Formula & Space group & Method & Remark & Result & expt. \\
\hline
MgHgSb$_2$ & P2$_1$/c, monoclinic & HSE06 & - & calculated least direct gap 0.65 eV & - \\
AlSnF$_5$ & C2/m, monoclinic & r2SCAN & - & calculated least direct gap 5.34 eV & - \\
MgWMoN$_4$ & R3m, rhombohedral & HSE06 & - & calculated least direct gap 2.15 eV & - \\
TiSn$_2$GeO$_6$ & R3m, rhombohedral & r2SCAN & - & calculated least direct gap 1.68 eV & - \\
SmInS$_3$ & P2$_1$/m, monoclinic & HSE06+D3 & 4f levels left out & calculated least direct gap 2.25 eV & - \\
HgZnSe$_2$ & Pna2$_1$, orthorhombic & HSE06 & - & calculated least direct gap 1.03 eV & - \\
magnesium dimolybdate (MgMo$_2$O$_7$) & P2$_1$/c, monoclinic & HSE06 & - & calculated least direct gap 5.31 eV; density 3.35 g/cm³; energy above competing phases 8 meV/atom & - \\
Sb$_3$AsO$_6$ & P$\bar{1}$, triclinic & r2SCAN+rVV10 & - & calculated least direct gap 3.38 eV & - \\
palladium diphosphide (PdP$_2$) & Pa$\bar{3}$, cubic & HSE06 & - & calculated least direct gap 1.09 eV & - \\
HfRbCsO3 & Pnma & HSE06 & - & calculated least direct gap 5.26 eV; calculated band gap with spin-orbit coupling 5.25 eV & - \\
Ac2Si2O7 & Pnma & HSE06 & - & calculated least direct gap 6.33 eV; calculated band gap with spin-orbit coupling 6.33 eV & - \\
indium antimonate (InSbO$_4$) & P2$_1$/c, monoclinic & HSE06 & - & calculated least direct gap 2.74 eV & - \\
CdV2O6 & C2/m & r2SCAN & - & calculated least direct gap 2.93 eV & - \\
B$_6$Sb & R$\bar{3}$m, rhombohedral & r2SCAN+rVV10 & - & calculated least direct gap 2.66 eV & - \\
Ge$_{15}$Si$_3$Se$_{28}$S$_8$ & C2, monoclinic & HSEsol & - & calculated least direct gap 2.86 eV; calculated band gap with spin-orbit coupling 2.59 eV; density 4.32 g/cm³; energy above competing phases 22 meV/atom & - \\
Wadsley–Roth Nb$_{12}$WO$_{33}$ & - & HSE06 & - & calculated least direct gap 3.67 eV; density 4.80 g/cm³; energy above competing phases -6 meV/atom & - \\
Hf$_6$Ni$_5$Sb$_8$ & I$\bar{4}$, tetragonal & HSE06 & - & calculated least direct gap 0.63 eV; calculated band gap with spin-orbit coupling 0.22 eV & - \\
LaMgZnNbN$_4$ & P3$_1$, trigonal & HSE06 & - & calculated least direct gap 3.47 eV; calculated band gap with spin-orbit coupling 3.10 eV & - \\
aluminum tantalate (AlTaO$_4$) & Cmmm, orthorhombic & HSE06 & - & calculated least direct gap 3.49 eV; calculated band gap with spin-orbit coupling 3.50 eV & - \\
tin dioxide (SnO$_2$) & P4$_2$/mmc, tetragonal & HSE06 & - & calculated least direct gap 2.38 eV; calculated band gap with spin-orbit coupling 2.39 eV & SnO2 (P42/mnm): band gap = 3.5 eV (approximate); SnO2 (rutile, P42/mnm): band gap = 3.8 eV (powder, UV-vis-NIR diffuse reflectance) \\
ytterbium orthovanadate (YbVO$_4$) & I4$_1$/amd, tetragonal & HSE06 & - & calculated least direct gap 4.49 eV & optical gap = 3.79 eV (at an unstated temperature, by optical absorption, on a single crystal) \\
Ti$_3$O$_3$N$_2$ & Cmcm, orthorhombic & HSE06 & - & calculated least direct gap 2.90 eV; density 4.03 g/cm³; energy above competing phases 13 meV/atom & - \\
Al1 Cl3 & R-3c, #167 & HSE06 & - & calculated least direct gap 4.71 eV & - \\
BeCdSn$_2$P$_4$ & I$\bar{4}$, tetragonal & HSE06 & - & calculated least direct gap 1.61 eV; calculated band gap with spin-orbit coupling 1.58 eV; density 4.47 g/cm³; energy above competing phases 35 meV/atom & - \\
LiZr2RhIrCuSn2 & P-4m2 & HSE06 & - & calculated least direct gap 1.34 eV & - \\
Hg$_5$Zn$_7$S$_{12}$ & C2, monoclinic & r2SCANh & - & calculated least direct gap 1.82 eV; calculated band gap with spin-orbit coupling 1.81 eV; density 5.83 g/cm³; energy above competing phases 19 meV/atom & - \\
thallium bismuth telluride (TlBiTe$_2$) & R3m, rhombohedral & HSE06+D3 & - & calculated least direct gap 0.74 eV; density 8.32 g/cm³ & TlBiTe2 (R-3m): density = 8.06 g/cm³ \\
Bi$_2$FeNb$_3$O$_{12}$ & Pc, monoclinic & r2SCAN+U & - & calculated least direct gap 2.64 eV & - \\
GaGe6Sb & I-42m & HSE06 & - & calculated least direct gap 0.36 eV & - \\
CaMn(CO$_3$)$_2$ & P$\bar{3}$, trigonal & r2SCAN+U & - & calculated least direct gap 4.29 eV & - \\
ScNb$_3$O$_6$ & R$\bar{3}$c, rhombohedral & r2SCANh & - & calculated least direct gap 1.91 eV; calculated band gap with spin-orbit coupling 1.86 eV; density 5.90 g/cm³; energy above competing phases -43 meV/atom & - \\
epsilon-indium sulfide & - & HSE06 & - & calculated least direct gap 1.70 eV; density 4.89 g/cm³; energy above competing phases 33 meV/atom & In2S3 (β, I41/amd): density = 4.613 g/cm³ (single crystal); In2S3 (β, tetragonal, spinel type, I41/amd): smallest direct gap = 2.03 eV \\